V3Ru4Si (vanadium ruthenium silicide) (Im-3m, cubic); r2SCAN; shear modulus 111 GPa; Young's modulus 291 GPa
Y3GaTe2 (C2/m); r2SCAN; shear modulus 35 GPa; Young's modulus 88 GPa
Y4Sn2C (yttrium tin carbide) (I4/mmm, tetragonal); r2SCAN; shear modulus 47 GPa; Young's modulus 116 GPa
Lu4AlN3 (lutetium aluminum nitride) (P63/mmc, hexagonal); r2SCAN; shear modulus 102 GPa; Young's modulus 244 GPa
HfFeSi (hafnium iron silicide) (Pnma, orthorhombic); PBEsol; shear modulus 104 GPa; Young's modulus 266 GPa
Sr3Pd2Zn2P4 (strontium palladium zinc phosphide) (P-3m1, trigonal); r2SCAN; shear modulus 41 GPa; Young's modulus 104 GPa
NbTe3 (niobium telluride) (Cmcm, orthorhombic); r2SCAN; shear modulus 21 GPa; Young's modulus 53 GPa
trigonal Mg3Sb2; r²SCAN+rVV10; shear modulus 21 GPa; Young's modulus 54 GPa [observed: shear modulus 15.7 GPa (resonant ultrasound spectroscopy), Young's modulus 41 GPa (approximate value)]
BiZn2FeTi2(PO4)6 (R3); r²SCAN+U; shear modulus 50 GPa; Young's modulus 131 GPa
Ni2Pd (I4/mmm); r2SCAN; shear modulus 81 GPa; Young's modulus 214 GPa
Rb2GeTeO6 (Imma); r2SCAN; shear modulus 77 GPa; Young's modulus 192 GPa
Ba8In6O17 (C2/m); r2SCAN; shear modulus 37 GPa; Young's modulus 97 GPa
Sc3P2 (Pnma); r²SCAN+rVV10; shear modulus 65 GPa; Young's modulus 162 GPa
GaHgSbTe (R3m, rhombohedral); r2SCAN; shear modulus 23 GPa; Young's modulus 58 GPa
KHoO2 (potassium holmium oxide) (R-3m, rhombohedral); r2SCAN; shear modulus 57 GPa; Young's modulus 143 GPa
CuTiO3 (copper titanium oxide) (P-1, triclinic); r²SCAN+U; shear modulus 69 GPa; Young's modulus 179 GPa